{"formula": "AgCoSc₂", "sg": "P4/mmm", "case": "3 GPa", "xc": "DFT-LDA", "electronic DOS in a window of about ±0.2 eV centered on the Fermi energy [states/eV per atom]": 0.780, "avg. Fermi velocity vF [10⁵ m/s]": 3.774, "spin polarisation in the vicinity of the Fermi level [%]": -1.03, "maximum local spin moment [μB]": 0.300}
{"formula": "TiCaO₃", "sg": "R-3", "xc": "rigid-ion Morse (force field)", "cell volume per atom [Å^3/atom]": 12.4, "experiment": "TiCaO3 (Pnma): volume = 11.17 Å³/atom (298 K, diffraction)"}
{"formula": "Sb₂O₂Te", "sg": "I4/mmm", "xc": "GGA-PBEsol", "cell volume per atom [Å^3/atom]": 18.3}
{"formula": "Cs2VF4", "sg": "I4/mmm", "xc": "r2SCAN+D3(BJ)", "formation energy from the elements [eV atom⁻¹]": -3.06}